Calculated properties

Within GGA-PBEsol, 39R-SiC is found to have a volume of 10.4 Å³ per atom. In the lab, SiC (P3m1) shows a volume of 10.33 Å³/atom (diffraction). ZrGeO4 [P-4m2] was studied in DFT-LDA, where its electron effective mass equals 0.25 electron masses. GaAlP2 [P-4m2] (+1% biaxial strain in the (001) plane) was studied in DFT-LDA, where its energy relative to the unstrained cell equals 1.701 meV/atom and its mean in-plane stress, positive in tension equals 1.339 GPa. A15 Zr3Au [Pm-3n] was studied in GGA-PBEsol, where its density equals 9.665 g/cm³, its mean distance to the nearest neighbour equals 2.804 Å, its lattice constant a equals 5.448 Å and its mean distance from the Au site to its 12 nearest neighbours equals 3.046 Å. When it is measured, a = 5.486 Å (diffraction). TiCo6Ge6 [P6/mmm] was studied in GGA-PBEsol, where its density equals 8.577 g/cm³, its mean distance to the nearest neighbour equals 2.416 Å, its lattice constant a equals 4.955 Å, its lattice constant c equals 7.625 Å and its mean distance from the Ti site to its 20 nearest neighbours equals 2.984 Å. Cs2Ag2TiSe4 [P42/mcm] (on the lattice of Cs2Ag2TiS4) was studied in r2SCAN meta-GGA, where its hole mass (harmonic mean over directions) equals 0.482 m_e. Within r2SCAN meta-GGA, HfZrN [Cmmm] (-1% uniaxial strain along [010]) is found to have a density of states within about 0.2 eV of the Fermi level of 0.409 states/eV per atom, an energy relative to the unstrained cell of 1.493 meV/atom and a uniaxial stress, positive in tension of -3.114 GPa. Within MACE-MPA-0 (machine-learned potential), LaRu3Si2 [P6/mmm] (+3% uniaxial strain along [0001]) is found to have an energy relative to the unstrained cell of 4.386 meV/atom and a uniaxial stress, positive in tension of 2.697 GPa. Within BLYP, Al2NP [R3m] is found to have a bulk modulus of 98 GPa. Within PET-MAD-S 1.6 (machine-learned potential), WTiO4 [I-4m2] (-1% biaxial strain in the (001) plane) is found to have a lowest optical phonon at the zone centre (negative if imaginary) of -90.57 cm⁻¹. Y2BiO2 [I4/mmm] (+1.5% biaxial strain in the (001) plane) was studied in r2SCAN meta-GGA (remark: doubtful), where its density of states within about 0.2 eV of the Fermi level equals 0.121 states/eV per atom. ZrNbO4 [P-4m2] was studied in PET-OMat-S (machine-learned potential), where its elastic constant C44 equals 30.96 GPa. Sr2CdFeO4 [I4/mmm] was studied in GGA-PBEsol, where its magnetic moment equals 0.40 μB per atom. Within PET-OMat-S+D3(BJ) (machine-learned potential), Sb2STe2 [R3m] is found to have a shear modulus (Hill average) of 13.57 GPa, a Young's modulus (Hill average) of 32.07 GPa, an elastic constant C11 of 33.75 GPa, an elastic constant C12 of -1.20 GPa, an elastic constant C13 of 14.71 GPa and an elastic constant C33 of 33.38 GPa. InGa3O6 [Cm] was studied in GGA-PBE, where its shortest distance from Ga to its first shell of neighbours equals 1.844 Å and its longest distance from Ga to its first shell of neighbours equals 2.147 Å. fcc Ru was studied in GGA-PBE, where its density of states within about 0.2 eV of the Fermi level equals 1.028 states/eV per atom and its mean Fermi velocity equals 7.091 10⁵ m/s.